First-principles data

| Formula | Symmetry | Case | Method | Remark | Result | lab value |
|---|---|---|---|---|---|---|
| monoclinic Zn2Si3O8 | C2/m, no. 12 | gallium-for-zinc substitution (Ga(Zn)), 1/6 substitution | r²SCANh | - | theoretical largest energy gap near the Fermi level 3.131 eV; theoretical E_gap (HOMO-LUMO) 1.060 eV; total spin moment per cell 1 Bohr magnetons; largest on-site spin moment 0.157 Bohr magnetons | - |
| 6R-TaSe2 | R3m | Pd substituting for Ta (site 2 of 2), 1 in 8 | optPBE-vdW | - | density of electronic states g(E) within roughly 0.4 eV on either side of the Fermi level 0.394 states/eV per atom | - |
| Ge2Si2C | Cm | (010) surface, 7.2 Å film | DFT (LDA) | - | E_vac − E_CBM 4.9 eV | - |
| rhombohedral TiSn3S8 | R-3m, no. 166 | - | PBE0 | - | theoretical largest energy gap near the Fermi level 2.125 eV; theoretical E_gap (HOMO-LUMO) 2.125 eV | - |
| rutile SnO2 (101) surface | P4_2/mnm, no. 136 | t_film = 8.0 Å | DFT-HSE06 | - | theoretical band gap 2.3 eV | bulk SnO2 (P42/mnm): band gap = 3.59 eV |
| orthorhombic TiPt5 (100) surface | Cmmm, no. 65 | t_film = 5.8 Å | DFT-PBEsol | - | theoretical band gap 0.0 eV | - |
| orthorhombic Mo12Ir2PtAl | Pmm2, no. 25 | neutral molybdenum-site vacancy (V(Mo)) (next to 2 Ir, 10 Mo and 2 Pt), 32-atom simulation cell | DFT-PBEsol | - | density of electronic states g(E) within roughly 0.4 eV on either side of the Fermi level 0.864 states/eV per atom | - |
| trigonal Au3Bi5Sb (10-10) surface | P31m, no. 157 | t_film = 11.7 Å | DFT-HSE06 | doubtful: it includes the strain energy of another functional's geometry | surface energy γ 0.4 J/m2 | - |
| CdZn5S2Se4 | P3m1 | neutral S vacancy (next to 3 Cd and 1 Zn), 36-atom cell | DFT-HSE06 | - | average outward relaxation of the first-neighbor shell around the defect -0.291 Å; largest displacement magnitude among host-lattice atoms 0.484 Å | - |
| orthorhombic TaSbO5 | Pmc2_1, no. 26 | - | DFT-PBEsol | - | transverse sound velocity v_t of the polycrystalline aggregate 3.224 km/s; Debye characteristic temperature from elastic data 448.8 K | - |
| hexagonal SrGa5 (11-20) surface | P6/mmm, no. 191 | t_film = 11.4 Å | DFT (LDA) | doubtful | density of electronic states g(E) within roughly 0.2 eV on either side of the Fermi level 0.500 states/eV per atom | - |
| Na2H4NiSe2O10 | P-1 | Nb substituting for Se, 1 in 4 | DFT-HSE06 | - | theoretical largest energy gap near the Fermi level 2.602 eV; theoretical E_gap (HOMO-LUMO) 2.602 eV; total spin moment per cell 3 Bohr magnetons; largest on-site spin moment 1.760 Bohr magnetons | - |